Computed values

LDA gives B1 sodium bromide ((110) biaxial strain, ε = -1%) a V/N of 24.3 Å3/atom. As measured, unstrained NaBr (Fm-3m) has a volume of 26.65 Å³/atom (305 K, diffraction).
PET-OMAD-S (machine-learned potential) predicts that B1 strontium selenide has a V/N of 29.7 Å3/atom. In the lab, it shows a volume of 30.23 Å³/atom (diffraction).
GGA-PBE predicts that ZrAgCuAl in P4mm has a V/N of 16.9 Å3/atom.
BLYP gives AlB2-type yttrium diboride in #191 (under 3 GPa pressure) a V/N of 12.2 Å3/atom. Measurements on YB2 (P6/mmm) at ambient pressure find a volume of 12.12 Å³/atom (diffraction).
r²SCAN predicts that BeHgZnTe3 in #156 has a V/N of 28.7 Å3/atom.
LDA gives L12 Zr3Al (under 4 GPa pressure) a V/N of 19.1 Å3/atom. In experiments on Zr3Al (Pm-3m) at ambient pressure, the volume is 21.18 Å³/atom (diffraction).
Tersoff (force field) gives zinc-blende SiGe in F-43m a V/N of 21.3 Å3/atom.
AM05 predicts that LiPt7 in #225 has a V/N of 14.4 Å3/atom. In the lab, it shows a volume of 14.41 Å³/atom (diffraction).
revPBE predicts that B2 ScPt in Pm-3m has a V/N of 18.4 Å3/atom. When it is measured, the volume is 17.48 Å³/atom (diffraction).
GGA-PBEsol gives Ni2AgSn in #225 a V/N of 14.1 Å3/atom.
MACE-MPA-0 (machine-learned potential) predicts that rock-salt zirconium carbide in #225 has a V/N of 13.2 Å3/atom. As measured, it has a volume of 12.98 Å³/atom (298 K, diffraction).
r²SCAN+D3(BJ) gives ordered ZnS0.5Se0.5 in #115 ((001) biaxial strain, ε = +4.5%) a V/N of 21.3 Å3/atom.
PET-MAD-S 1.6 (machine-learned potential) gives molybdenum (Mo) (under 10 GPa pressure) a V/N of 14.9 Å3/atom. Measurements on Mo (Im-3m) at ambient pressure find a volume of 15.57 Å³/atom (diffraction).
GGA-PBEsol predicts that EuGe2-type strontium digermanide has a V/N of 24.7 Å3/atom. Measurements on it find a volume of 25.11 Å³/atom (diffraction).
MACE-MPA-0 (machine-learned potential) gives A15 Mo3Al in Pm-3n a V/N of 15.3 Å3/atom.
GGA-PBE gives zinc selenide (ZnSe) ((111) biaxial strain, ε = +1%) a V/N of 24.0 Å3/atom. Measurements on unstrained ZnSe (F-43m) find a volume of 22.55 Å³/atom (diffraction).
vdW-DF-C09 predicts that hcp Ag in P63/mmc has a V/N of 16.9 Å3/atom. In the lab, Ag (P63/mmc) shows a volume of 17.81 Å³/atom (diffraction).
r²SCAN gives niobium monocarbide (NbC) in #187 a V/N of 11.6 Å3/atom. In experiments on NbC (Fm-3m), the volume is 11.16 Å³/atom (diffraction).
GGA-PBE gives ordered LiBr0.5Cl0.5 in #123 a V/N of 19.1 Å3/atom.
PET-OMAD-S (machine-learned potential) gives α-zirconium in #194 a V/N of 22.5 Å3/atom. In experiments on it, the volume is 23.28 Å³/atom (diffraction).
GGA-PBEsol predicts that Ba2BeN2 in I4/mmm has a V/N of 20.0 Å3/atom.
PET-MAD-S 1.6 (machine-learned potential) predicts that nickel monoboride (NiB) in #63 has a V/N of 7.9 Å3/atom. As measured, it has a volume of 8.02 Å³/atom (diffraction).
MEAM (force field) gives MoPt in #51 ((010) biaxial strain, ε = +1.5%) a V/N of 15.1 Å3/atom.
EAM (force field) predicts that L12 PdAu3 in #221 has a V/N of 16.4 Å3/atom.
PET-OMat-S+D3(BJ) (machine-learned potential) predicts that wurtzite gallium arsenide in #186 has a V/N of 23.0 Å3/atom. In experiments on GaAs (F-43m), the volume is 22.59 Å³/atom (diffraction).
PET-MAD-S 1.6 (machine-learned potential) gives ordered AlP0.5As0.5 in #115 ((001) biaxial strain, ε = +1.5%) a V/N of 22.0 Å3/atom.
GGA-PBE predicts that sodium hydride (NaH) in #225 has a V/N of 14.1 Å3/atom. In the lab, it shows a volume of 14.53 Å³/atom (diffraction).
GGA-PBEsol gives B2 IrAl in Pm-3m a V/N of 13.4 Å3/atom.
vdW-DF predicts that MgO in Fm-3m (+2% biaxial strain in the (110) plane) has a V/N of 10.3 Å3/atom. Measurements on unstrained MgO (Fm-3m) find a volume of 9.31 Å³/atom (296 K, diffraction).
LAK gives Si2CSn in #42 (-1% axial strain in the [001] direction) a V/N of 19.0 Å3/atom.
Tersoff (force field) predicts that bromellite (beryllium oxide) (under 6 GPa pressure) has a V/N of 7.2 Å3/atom. Experiment gives BeO (P63mc) at ambient pressure a volume of 6.90 Å³/atom (diffraction).
r²SCAN gives hcp magnesium a V/N of 22.6 Å3/atom. As measured, it has a volume of 23.79 Å³/atom (diffraction).